formula & symmetry & case & functional & volume per atom [Å^3/atom] & expt. \\
\hline
Sn$_3$PtS$_7$Te & R3m & under uniaxial strain of +1% in the [0001] direction & DFT-HSE06 & 24.3 & - \\
InGaS3 & P61 & - & DFT-PBEsol & 23.2 & - \\
CeNiPb & P6$_3$/mmc & - & DFT-r2SCAN & 22.7 & - \\
LaRhNiSnSb & P4/nmm & (100) plane strained biaxially by -3% & DFT-r2SCAN & 20.0 & - \\
CeNiMg & P-62m & - & DFT-PBEsol & 19.6 & - \\
Hf3Mo2C2N3 & R3m & at 2.5 GPa & DFT-PBEsol & 11.0 & - \\
Zr$_6$NiSe$_2$ & P-62m & - & SevenNet-l3i5 (machine-learned potential) & 19.6 & - \\
Cu$_2$HgPbS$_3$Se & P1 & P1-type order, 67% pairs of dissimilar atoms & DFT-PBEsol & 22.4 & - \\
LaZnPS & R-3m & - & PET-MAD-S 1.6 (machine-learned potential) & 23.4 & - \\
Ta$_3$Nb & Cmcm & - & DFT-r2SCAN & 18.1 & - \\
Co6PtNi2 & P-3m1 & - & DFT-HSE06 & 12.3 & - \\
LiAg$_3$ & Pm-3m & - & MS-PBEl & 16.4 & - \\
Nb$_3$C$_2$ & Cmcm & - & DFT-HSE06 & 12.4 & - \\
Li2MnSnS4 & Pc & - & r²SCAN+rVV10 & 21.8 & - \\
RbMg4Sb3 & P4/mmm & - & r²SCAN+D4 & 30.9 & - \\
LaAg$_3$O$_4$ & Pm-3n & - & TM & 14.3 & - \\
cadmium oxide (CdO) & Fm-3m & - & DFT-PBEsol & 13.0 & volume = 12.95 Å³/atom (diffraction) \\
Ti5Te4 & I4/m & - & DFT-r2SCAN & 21.7 & volume = 21.65 Å³/atom (diffraction) \\
Hf$_6$CN$_2$ & P-31m & - & r²SCAN+SOC & 15.7 & - \\
Hf$_2$AlO & P6$_3$/mmc & - & DFT-HSE06 & 15.4 & - \\
Na2InBiBr6 & R3 & - & MACE-MPA-0 (machine-learned potential) & 35.8 & - \\
BaCuSO & Pmmm & under uniaxial strain of +1.5% in the [001] direction & HSE03+SOC & 20.2 & - \\
VW$_2$ & P2$_1$/m & - & PET-OMat-S (machine-learned potential) & 15.3 & - \\
MoFe$_2$B$_4$ & Immm & (001) plane strained biaxially by +2% & DFT-PBEsol & 8.3 & unstrained MoFe2B4 (Immm): volume = 8.47 Å³/atom (diffraction) \\
Ba2CoUO6 & Fm-3m & - & DFT-r2SCAN & 14.5 & - \\
Ni$_3$AuCu$_2$Sn$_2$ & Amm2 & under uniaxial strain of +3% in the [001] direction & DFT-PBEsol & 14.1 & - \\
SrCu$_3$Sn$_4$O$_{12}$ & Im-3 & - & DFT-PBEsol & 11.5 & - \\
Ta$_2$W$_3$Ti$_2$ & R-3m & - & PET-OMat-S (machine-learned potential) & 16.8 & - \\
Mo3Al2 & P4/mbm & - & PET-OMat-S (machine-learned potential) & 15.4 & - \\
MgV$_2$P$_2$O$_{10}$ & C2/m & under uniaxial strain of +1% in the [010] direction & DFT-PBEsol & 11.8 & - \\
pyrite-type MgSe$_2$ & - & - & rSCAN & 22.6 & - \\
Ba$_2$Ca$_2$SbBiSe & I4mm & - & PET-MAD-S 1.6 (machine-learned potential) & 37.9 & - \\